DFT results

Formula	Symmetry	Case	measured	Theory	Result
AuPS2	Pm	+2% biaxial strain in the (100) plane	-	vdW-DF2	softest optical mode frequency at q = 0 (negative if unstable) 55.92 cm^-1
Y2NiZn	P4/mmm, no. 123	fixed Y2AuZn cell	-	MACE-MPA-0 (machine-learned potential)	softest optical mode frequency at q = 0 (negative if unstable) 61.25 cm^-1
Hf2InN	P63/mmc, no. 194	-	-	MACE-MPA-0 (machine-learned potential)	softest optical mode frequency at q = 0 (negative if unstable) 46.53 cm^-1
AuBO2	Cc, no. 9	fixed AgBO2 cell	-	GGA-PBEsol	softest optical mode frequency at q = 0 (negative if unstable) 76.14 cm^-1
calcium wolframate	P2/c, no. 13	biaxial ε_∥ = -1.6%, (100) plane	unstrained CaWO4 (I41/a): electronic permittivity = 3.5 (single crystal, along c); unstrained CaWO4 (scheelite, I41/a): refractive index = 1.92 (at 589 nm, mean index)	r²SCAN	softest optical mode frequency at q = 0 (negative if unstable) 86.80 cm^-1; one-third of the trace of the high-frequency dielectric tensor 3.949; orientationally averaged refractive index in the long-wavelength limit 1.987
dilithium oxide	Pnma, no. 62	biaxial ε_∥ = +1.2%, (001) plane	unstrained Li2O (Fm-3m): electronic permittivity = 2.68 (infrared reflectivity); unstrained Li2O (cubic, Fm-3m): refractive index = 1.644 (at 589 nm, 298 K)	r²SCAN	softest optical mode frequency at q = 0 (negative if unstable) 159.3 cm^-1; one-third of the trace of the high-frequency dielectric tensor 2.871; orientationally averaged refractive index in the long-wavelength limit 1.694
Lu3YO	Pm-3m, no. 221	at 0.5 GPa	-	HSE	softest optical mode frequency at q = 0 (negative if unstable) 84.43 cm^-1
K4SeSO6	P3m1, no. 156	-	-	r2SCAN+D3(BJ)	softest optical mode frequency at q = 0 (negative if unstable) -65.68 cm^-1; one-third of the trace of the high-frequency dielectric tensor 2.483; orientationally averaged refractive index in the long-wavelength limit 1.576; refractive index difference n_e − n_o -0.045